Computed values

## fluorite-type CuAl₂(110), 6.1 Å film
DFT-PBE results
E_surf: 1.24 J/m2

## VTi₅O₁₀ (Amm2)
DFT (r2SCAN) results
remark: doubtful: it includes the strain energy of another functional's geometry
ΔHf: -3.15 eV per atom

## TiMoPt2Ni2 (Cm), (010) surface, 8.2 Å film
DFT-PBEsol results
calculated band gap Eg: 0.00 eV

## Pd₂Si(10-10) (P-62m), 22.4 Å film
DFT-PBEsol results
mean nearest-neighbour distance: 2.433 Å
film thickness (nucleus to nucleus): 20.87 Å
separation of the closest pair of atoms: 2.354 Å

## tetragonal BaO₂(001), 10.4 Å film
DFT-PBE results
E_vac − E_VBM: 4.38 eV

## PtRuRe₂Si₂ (Pmn2₁), neutral missing Si atom (next to 3 Pt, 5 Re and 1 Ru), 24-atom cell, from the pure elements
vdW-DF2 results
remark: doubtful: it includes the strain energy of another functional's geometry
formation energy: 0.28 eV

## SnSi₂Ge₃ (P3m1)
DFT (LDA) results
mean density of states in a window of roughly ±0.4 eV centred on EF: 0.095 states/eV per atom

## ordered W₀.₅Mo₀.₅S₂, neutral W on the Mo site in a sheet, 36-atom cell
hybrid DFT (HSE06) results
E_vac − E_VBM: 6.27 eV

## ordered Ta₀.₅Nb₀.₅SSe, atomically thin sheet
DFT-PBEsol results
WF: 5.02 eV

## MgSnAs2 (R3m), Ge substituting for As (next to 3 Mg and 1 Sn), 1 in 14
DFT-PBEsol results
ΔE_sub: 1.71 eV

## PtCrTe₂(11-20) (P-3m1), 8.3 Å film
DFT (LDA) results
magnetization M: 0.72 μ_B/atom

## ordered Mg₀.₅Zn₀.₅O(11-20) (R3m), 4.8 Å film
DFT-PBE results
calculated lowest direct band-gap energy E_dir: 2.028 eV
measured: Mg0.5Zn0.5O (alloy, P63mc): band gap 4.5 eV (film)

## LuAl3 (P63/mmc), (0001) surface, 9.2 Å film
DFT (LDA) results
remark: doubtful: it includes the strain energy of another functional's geometry
E_surf: 1.45 J/m2

## CdCl₂ (R-3m), atomically thin sheet, 3 layers
r²SCAN+D3(BJ) results
electron band mass: 0.40 m₀

## 4H-SiC(10-10) (P6₃mc), 5.3 Å film, hydrogen-capped
DFT-PBEsol results
E_vac − E_VBM: 5.10 eV

## MoW₂Si₆(001) (C222), 6.6 Å film
DFT-PBEsol results
mean nearest-neighbour distance: 2.514 Å
film thickness (nucleus to nucleus): 4.520 Å
separation of the closest pair of atoms: 2.440 Å

## TaNbN2 (Imm2), (100) surface, 4.4 Å film
DFT (LDA) results
mean density of states in a window of roughly ±0.2 eV centred on EF: 0.816 states/eV per atom

## In₂NAs (Pmc2₁)
PET-OMat-S (machine-learned potential) results
ΔHf: 0.02 eV per atom

## GeTiO₃ (R-3), atomically thin sheet, 2 layers
rVV10 results
cleavage energy Ecl: 0.31 J/m2

## SnGeSi3 (R3m), P substituting for Si (site 2 of 6), 1 in 18
DFT-PBEsol results
remark: doubtful: it relaxed to a cell whose proportions differ from the given one's by over 8%
ΔE_sub: 0.38 eV

## GeCSi6 (R3), Ga substituting for Ge, 1 in 4
DFT-PBEsol results
remark: doubtful: it includes the strain energy of another functional's geometry
ΔE_sub: -0.11 eV

## SiO2 (P1), Ga substituting for Si (site 1 of 4), 1 in 8
WC results
remark: doubtful: it includes the strain energy of another functional's geometry
ΔE_sub: 5.32 eV

## ordered Sn₀.₂₅Ge₀.₇₅S₀.₃₇₅Se₀.₆₂₅ (Pm), atomically thin sheet, 2 layers
DFT-PBE results
remark: doubtful: the reference from which the result counts may be unsound
electron affinity (EA): 3.72 eV

## ordered Ge₀.₇₅Si₀.₂₅O₂ (Immm), neutral missing O atom (site 2 of 3), 36-atom cell, from the pure elements
SevenNet-0 (machine-learned potential) results
formation energy: 4.48 eV

## MnNi(10-10) (R-3m), 4.9 Å film
DFT-PBE results
remark: doubtful
mean density of states in a window of roughly ±0.2 eV centred on EF: 1.876 states/eV per atom

## AlLaGe(110) (I4₁md), 6.2 Å film
DFT-PBE results
E_surf: 0.93 J/m2

## ordered Sc₀.₅Al₀.₅N (P-6m2), neutral missing N atom (next to 2 Al and 3 Sc), 48-atom cell, from the pure elements
PET-OMat-S (machine-learned potential) results
formation energy: 2.88 eV

## VN (P63/mmc), O substituting for N, 25% O
DFT (LDA) results
mean density of states in a window of roughly ±0.4 eV centred on EF: 0.553 states/eV per atom

## AlNi, (110) surface slab, about 8 Å thick
DFT-PBEsol results
WF: 4.80 eV

## delafossite CuLaO₂(11-20) (R-3m), 7.6 Å film
DFT-PBEsol results
calculated band gap Eg: 2.10 eV

## PbGeO₃(001) (C2/m), 13.4 Å film
DFT-PBEsol results
E_vac − E_VBM: 5.46 eV

## ordered Mg₀.₅Cd₀.₅, (110) surface slab, about 8 Å thick, with Sc for the outermost Cd
DFT-PBE results
WF: 3.43 eV